Calculated properties

crystal	space group	case	experimental value	method	remark	volume per atom [Å³ per atom]
AlTe	P63/mmc	-	-	r2SCAN	-	25.1
Cr2MoTaC2	Pm	-	-	PBEsol	-	11.3
MgAgCaSr	P-1	SL with (m, n) = (2, 2)	-	PET-MAD-S 1.6 (machine-learned potential)	doubtful: it relaxed to a cell whose proportions differ from the given one's by over 8%	32.8
ZrTiSiGe	Pmm2	2 + 2 superlattice	-	WC	-	16.7
LaBrClI	Pm	SL with (m, n) = (1, 1)	-	MACE-MPA-0 (machine-learned potential)	-	33.1
IrTa	P4/mmm	-	IrTa (Pmma): volume = 15.47 Å³/atom (diffraction)	PBEsol	-	15.6
RhAl2Cu2	P4/n	2 + 2 superlattice	-	r2SCAN	-	13.1
Ba4SbBiO	I4mm	-	-	PBEsol	-	35.8
GaAlFe6	Pmmn	SL with (m, n) = (2, 2)	-	PBEsol	-	11.4
Ca4SrBaSeTe5	C2/m	SL with (m, n) = (2, 2)	-	PET-OMAD-S+D3(BJ) (machine-learned potential)	-	31.1
Sc3TiNi2	P4/mmm	-	-	r2SCAN	-	17.3
AlTlPAs	Pmm2	-	-	PET-OMat-S+D3(BJ) (machine-learned potential)	-	24.9